Computed values

At the DFT-PBEsol level, murdochite-type Ni6MnO8 (Fm-3m) shows a ΔHf of -0.88 eV/atom. According to r2SCAN+rVV10, hexagonal gallium(III) nitride has a ΔHf of -0.69 eV/atom. Measurements on it find a formation enthalpy of -160 kJ/mol. According to DFT-r2SCAN, Ca5Ge3O (I4/mcm) has a ΔHf of -1.21 eV/atom. According to r2SCAN+rVV10, ordered W0.875Mo0.125Se2 (P-6m2) has a ΔHf of -0.62 eV/atom. According to r2SCAN+rVV10, rhombohedral germanium monotelluride has a ΔHf of -0.04 eV/atom. In the lab, it shows a formation enthalpy of -49.5 kJ/mol (powder, 298 K). At the DFT-r2SCAN level, AuLaSrSi3 (Fmmm) shows a ΔHf of -0.76 eV/atom. According to DFT-r2SCAN, Ga4GeS4 (Pa-3) has a ΔHf of -0.68 eV/atom. According to DFT-r2SCAN, Cu2Tl2S3 (Pnma) has a ΔHf of -0.32 eV/atom. According to DFT-r2SCAN, Ni3Y3Si (C2/m) has a ΔHf of -0.54 eV/atom. At the DFT-r2SCAN level, Ta2CoB2 (P4/mbm) shows a ΔHf of -0.70 eV/atom. At the r2SCAN+rVV10 level, Sr3P2 (tristrontium diphosphide) (C2/m) shows a ΔHf of -1.27 eV/atom. Experimentally, Sr3P2 (phase not stated) has a formation enthalpy of -152 kcal/mol (298 K). According to DFT-HSE06, Zn4B6O13 (I-43m) has a ΔHf of -2.24 eV/atom. According to DFT-r2SCAN, In9Pt4Ca11 (Cmmm) has a ΔHf of -0.72 eV/atom. At the DFT-r2SCAN level, Ga8Ti24C16O (P-6m2) (no spin) shows a ΔHf of -0.96 eV/atom. According to r2SCAN+rVV10, ErAsTe (Pnma) has a ΔHf of -1.36 eV/atom. According to r2SCAN+rVV10, BiCu3Te3 (R-3) has a ΔHf of -0.05 eV/atom. According to DFT-HSE06, Sb2O3 (diantimony trioxide) (Fd-3m) has a ΔHf of -1.28 eV/atom. In the lab, it shows a formation enthalpy of -336.8 kcal/mol for Sb4O6 (senarmontite, cubic, 298 K). At the DFT-r2SCAN level, FeV2Ge (Ama2) shows a ΔHf of -0.25 eV/atom. At the DFT-r2SCAN level, NiTaGe (Pnma) shows a ΔHf of -0.45 eV/atom. At the r2SCANh level, beta-silver gallate shows a ΔHf of -1.36 eV/atom. At the DFT-r2SCAN level, Pt2Cu5Ge (Pbam) shows a ΔHf of -0.19 eV/atom. According to DFT-r2SCAN, TlIn11P12F72 (P-3m1) has a ΔHf of -2.63 eV/atom. At the DFT-r2SCAN level, Cu2AgSbS4 (I-42m) shows a ΔHf of -0.27 eV/atom. According to vdW-DF-cx, ZnCuBa2 (P63/mmc) has a ΔHf of -0.12 eV/atom. At the DFT-r2SCAN level, Cu5PdLa3 (P-62m) shows a ΔHf of -0.22 eV/atom. According to DFT-r2SCAN, Ag16Mg8InGa7F56 (C2/m) has a ΔHf of -2.55 eV/atom. At the DFT-r2SCAN level, Ni3ScSi2 (Pmmn) shows a ΔHf of -0.74 eV/atom. According to DFT-r2SCAN, MnSrNa3N3 (R-3) has a ΔHf of -0.37 eV/atom. According to DFT-r2SCAN, Zn2GeSiAs4 (I-4) has a ΔHf of -0.25 eV/atom. At the r2SCAN+U level, thenardite (anhydrous sodium sulfate) (no spin) shows a ΔHf of -2.05 eV/atom. In the lab, Na2SO4 (Fddd) shows a formation enthalpy of -1384.5 kJ/mol (298 K). At the rev-vdW-DF2 level, (NS2)(AsF6) (dithionitronium hexafluoroarsenate) (C2/m) shows a ΔHf of -1.46 eV/atom. Experiment gives (NS2)(AsF6) (phase not stated) a formation enthalpy of -1413.8 kJ/mol (298 K, fluorine reaction calorimetry). According to r2SCAN+rVV10, niggliite (SnPt) has a ΔHf of -0.62 eV/atom. Measurements on it find a formation enthalpy of -117.2 kJ/mol (298 K, direct calorimetry).